DFT results

PBEsol+DMFT at 600 K with J = 0.45 eV and a fixed double counting gives Sc3Cr2Si3 (space group Cmcm) (j: 0.45, double counting: fixed, kelvin: 600) a magnetic ions' share of the states at the poorer edge of the gap by DMFT, taken as 0 if there is no gap or a wide band sets it of 0.0 %.
r²SCAN gives YScNiAl2 (space group C2/m) a density of 4.19 g/cm³, a cohesive energy of 4.49 eV/atom and a states at Fermi level of 0.58 per eV per atom.
GGA-PBE predicts that cubic thallium manganese trichloride has an energy of formation of -1.09 eV per atom.
r²SCAN predicts that sodium triborate (NaB3O5) (space group P1) has a volume of 11.5 Å³ per atom. As measured, NaB3O5 (P21/c) has a volume of 11.12 Å³/atom (diffraction).
r²SCAN predicts that EuAlSiN3 (space group P21) has a volume of 12.1 Å³ per atom.
r2SCAN+rVV10 predicts that AuS2I (space group C2/m) has a density of 6.43 g/cm³, an energy above competing phases of 59 meV/atom and a cohesive energy of 2.84 eV/atom.
r2SCAN+U predicts that Fe5F14 (space group Cmmm) has a largest atomic moment of 4.08 μB.
r²SCAN predicts that sodium hexafluorotantalate (NaTaF6) (space group Fm-3m) has a density of 3.62 g/cm³ and a cohesive energy of 5.26 eV/atom.
r2SCAN+rVV10 gives AgScSe2 (space group P2_12_12_1) a net moment of 0.00 μB per atom.
r²SCAN gives SrCaTiO4 (space group Aem2) a density of 4.37 g/cm³, an energy above competing phases of 49 meV/atom and a cohesive energy of 6.18 eV/atom.
r2SCAN+rVV10 gives Ti2N2IF (space group P2_1/m) a shear modulus of 38 GPa and a Young's modulus of 91 GPa.
r²SCAN predicts that K2CdPb (space group Cmcm) has a density of 4.26 g/cm³, an energy above competing phases of -36 meV/atom and a cohesive energy of 1.67 eV/atom.
an optimally tuned hybrid (PBE-based, with a spin-orbit correction) gives Rb2TeSe4 (space group C2/m) a calculated excess of the least direct gap over the band gap, by the optimally tuned hybrid of 0.13 eV.
r²SCAN predicts that Nb4Rh5As5 (space group I-4) has a density of 8.10 g/cm³, an energy above competing phases of 17 meV/atom and a cohesive energy of 5.45 eV/atom.
r²SCAN gives Cs2(AsF6)F (space group R-3) a net moment of 0.00 μB per atom.
r²SCAN predicts that La2Fe8Ni9 (space group R-3m) has a largest atomic moment of 2.95 μB, a magnetisation of 1.23 T, a size of the spin polarisation at Fermi level of 50 % and a lead of parallel spins over the best other order of 71.9 meV per magnetic atom.